Calculated properties

| formula | space group | system | functional | remark | result | experiment |
|---|---|---|---|---|---|---|
| scheelite-type bismuth arsenate | - | - | PBEsol | without LO-TO splitting | ω_max(Γ) 777 cm⁻¹ | - |
| WSi | P213, no. 198 | - | LDA | - | mean atomic volume 14.0 Å³ per atom | - |
| CuAuIn2 | P4/mmm, no. 123 | at a pressure of 10 GPa | PBEsol | without LO-TO splitting | ω_max(Γ) 225 cm⁻¹ | - |
| RaHfO3 | Pm-3m | - | OFR2 | - | electron band mass 0.49 m_0 | - |
| Hg3In3As2PSe3 | Cm, no. 8 | (010) biaxial strain, ε = +4.5% | HSE06 | - | calculated Eg 0.00 eV | - |
| wurtzite indium antimonide | - | +3% shear, axes [0001] and [1-100] | r2SCAN | doubtful: differences from other cells or methods may come from unequal k-meshes, smearings or other settings; without LO-TO splitting | ω_max(Γ) 176 cm⁻¹ | unstrained InSb (F-43m): highest zone-centre phonon 179.5 cm⁻¹ (300 K, THz-TDS and far-FTIR reflectivity) |
| TiTa4NbC6 | P3m1, no. 156 | - | PBEsol | - | bulk modulus B0 325 GPa | - |
| AuAlSe2 | P42/m, no. 84 | - | r2SCAN | - | mean atomic volume 29.3 Å³ per atom | - |
| LaAgGa2 | R-3m, no. 166 | - | LAK | doubtful: it includes the strain energy of another functional's geometry | formation energy from the elements -0.44 eV/atom | - |
| Ti5NbC3 | P31m | - | SevenNet-0 (machine-learned potential) | - | formation energy from the elements -0.72 eV/atom | - |
| MgGeN2 (magnesium germanium nitride) | I-42d, no. 122 | - | MACE-MPA-0 (machine-learned potential) | - | frequency of the lowest Γ-point optical mode (negative values denote imaginary frequencies) 227.6 cm⁻¹ | - |
| Zn3S2Te | P3m1 | - | PET-MAD-S 1.6 (machine-learned potential) | - | formation energy from the elements -0.81 eV/atom | - |
| Ga2NAs | R3m, no. 160 | - | LDA | - | mean atomic volume 16.5 Å³ per atom | - |
| Al2C | P63/mmc, no. 194 | - | HSE06 | - | frequency of the lowest Γ-point optical mode (negative values denote imaginary frequencies) 85.55 cm⁻¹ | - |
| α-GeTe | R3m | +1.8% shear strain between [11-20] and [1-100] | optPBE-vdW | - | E_strained − E_unstrained 0.908 meV per atom; shear component of the stress tensor 0.568 GPa | - |
| Sc2Ti2O7 | C2/m, no. 12 | fixed Sc2Si2O7 cell | GW (G0W0@PBE) | - | calculated smallest valence-to-conduction band gap at the same k-point 5.825 eV | - |
| Cu2HgSiSe4 | I-42m, no. 121 | (001) biaxial strain, ε = -4.5% | PET-OMAD-S (machine-learned potential) | without LO-TO splitting | ω_max(Γ) 422 cm⁻¹ | - |
| BeGaAlTe4 | I-4, no. 82 | (001) biaxial strain, ε = +1.6% | HSE06 | - | calculated Eg 1.81 eV | - |
| ZrTiGe | I4/mmm, no. 139 | - | PBEsol | - | mean ρ0 × λ over crystal directions 11.76 10⁻¹⁶ Ω m²; product of resistivity and electron mean free path in the ab plane 10.95 10⁻¹⁶ Ω m²; ρλ along the c-axis 13.79 10⁻¹⁶ Ω m²; energy per atom referenced to the P-62m structure 17.55 meV per atom; Hill-averaged Poisson ratio 0.288 | - |
| Na4SiCN4 | C2/m | - | r2SCAN | - | formation energy from the elements -0.39 eV/atom | - |
| AlGa3N4 | Amm2 | - | MACE-MPA-0 (machine-learned potential) | - | max. Γ phonon freq. (computed cell) 727.2 cm⁻¹; mixing energy relative to GaN and AlN in the P42/mnm structure -0.349 meV per atom | - |
| Zr2Si | I4/mcm | -0.8% biaxial strain in the (001) plane | HSE06 | - | mean atomic volume 19.0 Å³ per atom | unstrained Zr2Si (I4/mcm): volume 19.29 Å³/atom (diffraction) |
| Cd5S2SeTe2 | R3m, no. 160 | - | PBEsol | without LO-TO splitting | ω_max(Γ) 282 cm⁻¹ | - |
| Pb2Mg2S3Se | R-3m | on the lattice of Pb2Cd2S3Se | r2SCAN | - | calculated smallest valence-to-conduction band gap at the same k-point 1.497 eV | - |